DFT results

Au (space group R3̄m) / r2SCAN / electron-phonon resistivity at 300 K 3 μΩ·cm [experiment: Au (Fm-3m): resistivity 2.35 μΩ cm (DC)]
TiPtGe (space group P-6m2) / r2SCAN / volume per atom 15 Å^3/atom
PdTa (space group P4/nmm) / HSE06 / lowest ω_opt(Γ) (< 0 if imaginary) 137.9 cm⁻¹
Al₄AuCaGe₂ (space group R3̄m) / HSE06 / volume per atom 20 Å^3/atom
Al₃W (space group Pm3̄m) / HSE06 / lowest ω_opt(Γ) (< 0 if imaginary) 186.3 cm⁻¹
Sc3MgAg2 (space group P4/mmm) / r2SCAN+SOC / D(E) averaged from about 0.2 eV below to about 0.2 eV above E_F 0.810 states/eV per atom
Au₂Cs₃I (space group Immm), under uniaxial strain of -2% in the [001] direction / HSE06 / calculated minimum vertical band gap 3.324 eV / strain energy 0.553 meV/atom / uniaxial stress (+ tensile, − compressive) -0.161 GPa
chalcopyrite CdSiAs2 (space group I-42d), +1% biaxial strain in the (100) plane / HSE06 / calculated bandgap energy 1.4 eV [experiment: unstrained CdSiAs2 (chalcopyrite, I-42d): band gap 1.55 eV]
TlCdFBr2 (space group P21/m), -0.5% biaxial strain in the (001) plane / LDA / calculated bandgap energy 2.9 eV
Ni₂GeS₄ (space group I4̄2m) / TM (remark: doubtful: a missing or small moment may come from starting with too little spin, or none) / D(E) averaged from about 0.2 eV below to about 0.2 eV above E_F 0.812 states/eV per atom
GaAl₃InCuSe₈ (space group R3m) / LDA / volume per atom 21 Å^3/atom
ThCr2Si2-type Co₂SrSi₂ / r2SCAN / lowest ω_opt(Γ) (< 0 if imaginary) 153.8 cm⁻¹
2-MnP₄ / MACE-MPA-0+D3(BJ) (machine-learned potential) (remark: without LO-TO splitting) / highest optical phonon frequency at Γ 493 cm⁻¹
alpha-Bi₂Te₃, under uniaxial strain of +1.5% in the [112̄0] direction / RS-DDH / calculated bandgap energy 0.6 eV [experiment: unstrained Bi2Te3 (R-3m): band gap 0.14 eV (298 K, indirect)]
AlN (space group Fm3̄m), (001)-plane biaxial strain: +2.4% / WC / calculated minimum vertical band gap 4.993 eV [experiment: AlN (F-43m): smallest direct gap 5.93 eV (film, spectroscopic ellipsometry)]
InCr₂B₂ (space group Cmmm), uniaxial ε_[010] = +4.5%, ε_⊥ = 0 / r2SCAN (remark: without LO-TO splitting) / highest optical phonon frequency at Γ 890 cm⁻¹
TiCu₃LiTe₄ (space group P4̄3m), (111)-plane biaxial strain: +4.5% / rSCAN / calculated bandgap energy 1.2 eV [experiment: unstrained TiCu3LiTe4 (P-43m): band gap 1.34 eV (powder, diffuse reflectance)]
CoGe₂ (space group Fm3̄m) / SCAN+rVV10 / volume per atom 14 Å^3/atom
CaN2 (space group I4/mmm) / r2SCAN+D3(BJ) / volume per atom 12 Å^3/atom
CsRbV2As4 (space group F-43m) / TM / formation energy -0.2 eV/atom
HgRb₂GeSe₄ (space group I4̄2m), (100)-plane biaxial strain: -0.5% / PBEsol / strain energy 0.248 meV/atom / mean in-plane normal stress in the tension-positive convention -0.277 GPa
SnIrNb₆ (space group Pm3̄) / PBEsol / volume per atom 17 Å^3/atom
ZnBe₃S₃Se (space group P3m1) / LDA+SOC (remark: doubtful: it includes the strain energy of another functional's geometry) / formation energy -1.0 eV/atom
SnPb₆S₇ (space group R3̄m) / PET-MAD-S 1.6 (machine-learned potential) / bulk modulus 56 GPa